Simulation summary

We ran GGA-PBEsol on PuSb (Fm-3m) and found that its electronic density of states near the Fermi level (within about 0.2 eV) is 4.121 states/eV per atom, its mean Fermi speed is 0.679 10⁵ m/s, its spin polarization ratio near the Fermi energy is 97.59 % and its largest on-site spin moment is 4.999 μB. When it is measured, the ordered moment is 0.75 μB (single crystal, for Pu, neutron diffraction).
We ran PET-OMAD-S (machine-learned potential) on InNTi2 (R3m) and found that its enthalpy of formation is -1.22 eV per atom.
When GeN4SiSn2 (I-42m) is calculated with r²SCAN, the ρ is 6.106 g/cm³, the average nearest-neighbor distance ⟨d_NN⟩ is 1.941 Å, the a is 4.316 Å, the c-axis lattice parameter is 11.51 Å and the Sn-site bond length averaged over the 4 nearest neighbours is 2.428 Å.
We ran PET-OMAD-S (machine-learned potential) on Al3As4Bi2In3 (Cm) and found that its lowest zone-center optical phonon frequency (negative if imaginary) is 26.92 cm-1.
When Ru6Si5W (Cmmm) is calculated with GGA-PBEsol, the atomic volume is 12.8 Å³ per atom.
We ran DFT-LDA on Sb2S3 (R-3c) (at 1 GPa) and found that its directionally averaged hole effective mass (harmonic mean) is 0.752 mₑ.
We ran HSE06+D3 on CH3N3O2S (P-1) (+1% uniaxial strain along [001]) and found that its atomic volume is 11.4 Å³ per atom. Experimentally, unstrained CH3N3O2S (P-1) has a volume of 11.45 Å³/atom (120 K, diffraction).
We ran HSEsol on ZnSe2 (Fm-3m) and found that its computed band gap is 0.00 eV.